{"formula": "LaSbS2F2", "sg": "Pmn2_1", "xc": "SevenNet-l3i5+D3(BJ) (machine-learned potential)", "formation energy from the elements [eV/atom]": -2.2}
{"formula": "WTiC", "sg": "I4_1md", "xc": "HSE", "N(E) within ~0.4 eV of EF [states/eV per atom]": 0.294}
{"formula": "WMo3S8", "sg": "P-6m2", "xc": "DFT-LDA", "cell volume per atom [Å³/atom]": 17}
{"formula": "MgCd3STe3", "sg": "R3m", "xc": "r²SCAN", "frequency of the lowest Γ-point optical mode (negative values denote imaginary frequencies) [cm-1]": 23.71}
{"formula": "TaSn3C", "sg": "Pm-3m", "xc": "TM", "N(E) within ~0.2 eV of EF [states/eV per atom]": 0.790}
{"formula": "SnSi2Ge3", "sg": "Cm", "case": "-2% isotropic strain within the (001) plane", "xc": "HSE", "calculated band gap [eV]": 0.6}
{"formula": "Ag2MgGeO4", "sg": "I-4", "xc": "MACE-MPA-0 (machine-learned potential)", "frequency of the lowest Γ-point optical mode (negative values denote imaginary frequencies) [cm-1]": 29.38}
{"formula": "BeTe", "sg": "F-43m", "xc": "PET-OMAD-S (machine-learned potential)", "incompressibility [GPa]": 58, "lab value": "bulk modulus = 66.8 GPa (zinc blende (B3), powder, 300 K)"}
{"formula": "Hf3VC2Si2", "sg": "P3m1", "xc": "PET-OMat-S (machine-learned potential)", "elastic modulus C44 [GPa]": 135.1, "Poisson's ratio (Voigt–Reuss–Hill average)": 0.242, "speed of sound (longitudinal, polycrystalline) [km/s]": 5.641, "polycrystalline shear wave velocity [km/s]": 3.293, "elastic Debye temperature θD [K]": 445.5}
{"formula": "Mg2ScCu3", "sg": "P4/mmm", "case": "on the lattice of Mg2ScPd3", "xc": "SG4", "frequency of the lowest Γ-point optical mode (negative values denote imaginary frequencies) [cm-1]": 89.72}
{"formula": "Au2Ti2C", "sg": "R-3m", "xc": "r²SCAN", "lattice parameter along the a axis [Å]": 3.076, "cell parameter along the c axis [Å]": 26.89, "ρ [g/cm^3]": 11.34, "average nearest-neighbor distance [Å]": 2.386}
{"formula": "PbGa2HgBr4", "sg": "C2/m", "xc": "GGA-PBEsol", "incompressibility [GPa]": 22}